Computed values

| compound | space group | system | theory | remark | result | observed |
|---|---|---|---|---|---|---|
| As1 Na2 O4 Y1 | P2/m | - | HSE06+BSE | - | median optical excitation energy 5.822 eV | - |
| CVMo | P3m1 | - | MGGAC | - | near-Fermi-level density of states (DOS, window half-width ≈ 0.2 eV) 0.517 states/eV per atom | - |
| C5 Si4 Ti1 | R3m | +2% strain applied along the [1-100] axis | GFN1-xTB (tight binding) | - | theoretical band gap E_g 0.57 eV | - |
| Zr3Ge4 | Cmcm | - | MACE-MPA-0 (machine-learned potential) | without LO-TO splitting | highest phonon wavenumber at q = 0 (without LO–TO splitting) 254 cm-1 | - |
| Sr2AlNbO6 (strontium aluminum niobate) | P4/mmm | +1% strain applied along the [001] axis | DFT-r2SCAN | - | volume 12.1 Å^3/atom | - |
| In3 Li1 P2 Te2 | P-4m2 | - | SevenNet-l3i5 (machine-learned potential) | - | arithmetic mean of the Voigt and Reuss shear moduli 18.25 GPa; VRH Young's modulus 45.97 GPa; elastic tensor component C11 67.09 GPa; elastic tensor component C12 15.59 GPa; elastic tensor component C13 20.06 GPa; elastic tensor component C33 44.81 GPa | - |
| delta3-molybdenum mononitride | - | - | DFT (LDA) | - | volume 9.7 Å^3/atom | volume = 10.01 Å³/atom (diffraction) |
| Cd4 Se7 Te1 Zn4 | Pmm2 | sheared by +4.5% between the [001] and [100] axes | PET-OMat-S (machine-learned potential) | - | strain-induced change in total energy 4.557 meV atom⁻¹; τ_shear 1.190 GPa | - |